{"compound": "TbS₂ (terbium disulfide)", "space_group": "Cc, #9", "method": "r2SCAN meta-GGA", "volume per atom [Å³ per atom]": 20}
{"compound": "MoIn₃Br₅", "space_group": "C2/m, #12", "method": "r2SCAN+U", "volume per atom [Å³ per atom]": 36}
{"compound": "Sn₂Fe₃Sb", "space_group": "P6/mmm, #191", "method": "DFT (PBE)", "volume per atom [Å³ per atom]": 18}
{"compound": "Zr2O3", "space_group": "Pnma", "system": "no spin", "method": "DFT (PBE)", "volume per atom [Å³ per atom]": 11}
{"compound": "Sr₂FeReO₆ (SFRO)", "space_group": "Fm3̄m, #225", "method": "r2SCAN+U", "volume per atom [Å³ per atom]": 12}
{"compound": "Rb2KCuSe2", "space_group": "R3m", "method": "DFT (PBEsol)", "volume per atom [Å³ per atom]": 34}
{"compound": "WRb₃Te₄", "space_group": "Cmcm, #63", "method": "r2SCAN+rVV10", "volume per atom [Å³ per atom]": 42}
{"compound": "hercynite (iron aluminate)", "method": "DFT (PBE)", "volume per atom [Å³ per atom]": 10, "experimental value": "volume 9.69 Å³/atom (diffraction)"}